DFT results

With MACE-MPA-0 (machine-learned potential), we obtain for rhombohedral ZnGeN2 (R-3m) (-1% equibiaxial strain in (0001)) a volume per atom of 9.9 Å³ per atom. Measurements on unstrained ZnGeN2 (Pna21) find a volume of 11.40 Å³/atom (diffraction).
Calculations on beta-brass (CuZn) with RPBE yield a theoretical band-gap energy of 0.00 eV. When it is measured, the band gap is 0 eV (metallic, no gap).
With DFT-PBEsol, we obtain for tetragonal TaMo (P4/mmm) (3:3 superlattice) a volume per atom of 16.4 Å³ per atom.
With DFT (LDA), we obtain for rock-salt ScN (Fm-3m) a volume per atom of 10.8 Å³ per atom. In experiments on it, the volume is 11.39 Å³/atom (diffraction).
With DFT-PBEsol, we obtain for cubic SrS (Fm-3m) (in the BaS lattice) a hole effective mass (harmonic mean over directions) of 0.561 m0.
Calculations on tetragonal CoPtNiAl3 (P4mm) with DFT-PBEsol yield a volume per atom of 12.4 Å³ per atom.
With DFT-PBEsol, we obtain for TiNbCN (R3m) a ρ(300 K) of 17.7 μΩ-cm.
With DFT-r2SCAN, we obtain for orthorhombic ordered Ga0.5Al0.5Sb (C222) an enthalpy of formation of 0.08 eV per atom.
Calculations on rhombohedral Ti2CN (R-3m) with DFT (LDA) yield an average DOS within approximately ±0.2 eV of the Fermi level of 0.314 states/eV per atom and a mean Fermi velocity ⟨v_F⟩ of 6.255 10⁵ m/s.
With PET-OMAD-S (machine-learned potential), we obtain for rhombohedral Sr2NCl (R-3m) a volume per atom of 22.3 Å³ per atom. Experiment gives it a volume of 22.81 Å³/atom (diffraction).
Calculations on rock-salt NaCl with DFT-PBE yield a hole effective mass (harmonic mean over directions) of 1.362 m0, an isotropic shear modulus μ (Hill approximation) of 14.32 GPa, a Hill Young's modulus E_H of 35.76 GPa, a C11 of 47.45 GPa and a C12 of 11.87 GPa. In experiments on it, the shear modulus is 14.5 GPa (rock salt, 300 K, Hill average of measured single-crystal elastic constants, Brillouin scattering), the Young's modulus is 40 GPa (polycrystal, hot forged), the C11 is 48.5 GPa (rocksalt) and the C12 is 12.4 GPa (single crystal, 298 K, adiabatic).
Calculations on ceria (CeO2) (+0.75% equibiaxial strain in (001)) with DFT-PBEsol (remark: doubtful) yield a conduction-band effective mass of 3.21 m0.
Calculations on α-alane (AlH3) (at 15 GPa) with GLLB-SC yield a theoretical smallest valence-to-conduction band gap at the same k-point of 6.173 eV. When AlH3 (R-3c) at ambient pressure is measured, the optical gap is 3.72 eV (powder, UV-vis diffuse reflectance absorption edge).
With DFT-PBE, we obtain for A15 Zr3Au a volume per atom of 21.1 Å³ per atom. In experiments on it, the volume is 20.64 Å³/atom (diffraction).
Calculations on rhombohedral BaCO3 (R3m) with DFT-PBEsol yield a hole effective mass (harmonic mean over directions) of 2.483 m0, an isotropic shear modulus μ (Hill approximation) of 23.94 GPa, a Hill Young's modulus E_H of 61.57 GPa, a C11 of 124.1 GPa and a C12 of 44.24 GPa.
Calculations on hexagonal LiGaAs (P63/mmc) with DFT-PBEsol (remark: doubtful) yield an average DOS within approximately ±0.2 eV of the Fermi level of 0.186 states/eV per atom.
Calculations on monteponite (CdO) (-0.75% equibiaxial strain in (111)) with DFT-PBEsol (remark: without LO-TO splitting) yield a top zone-centre optical mode of 262 cm^-1. As measured, unstrained CdO (rocksalt, Fm-3m) has a highest zone-centre phonon of 262 cm⁻¹ (infrared measurements).
With MACE-MPA-0 (machine-learned potential), we obtain for trigonal CoRhAl3 (P3m1) an isotropic shear modulus μ (Hill approximation) of 71.97 GPa, a Hill Young's modulus E_H of 184.5 GPa, a C11 of 221.2 GPa, a C12 of 93.41 GPa, a C13 of 89.75 GPa and a C33 of 286.0 GPa.
With DFT-PBEsol, we obtain for trigonal BAlN2 (P3m1) a conduction-band effective mass of 0.49 m0.
With DFT-PBEsol, we obtain for calcite-type AlBO3 a theoretical smallest valence-to-conduction band gap at the same k-point of 5.882 eV.
Calculations on C15 SrRh2 with PW91+SOC yield an average DOS within approximately ±0.2 eV of the Fermi level of 1.102 states/eV per atom.
Calculations on AuCu3-type YIn3 (Pm-3m) with DFT-PBEsol yield an average DOS within approximately ±0.2 eV of the Fermi level of 0.443 states/eV per atom, a mean Fermi velocity ⟨v_F⟩ of 7.244 10⁵ m/s, a direction-averaged ω_p of 6.446 eV and a (ρλ)_avg over directions of 10.77 10⁻¹⁶ Ω m².
With PET-OMAD-S (machine-learned potential), we obtain for cubic Li8S3O (Pm-3m) (remark: doubtful: the cell and its end members may not have kept one structure) a ΔE_mix vs. Fm-3m Li2O and Fm-3m Li2S of 77.14 meV atom⁻¹.
Calculations on orthorhombic B3P2N (Imm2) with DFT-PBEsol yield a conduction-band effective mass of 0.39 m0.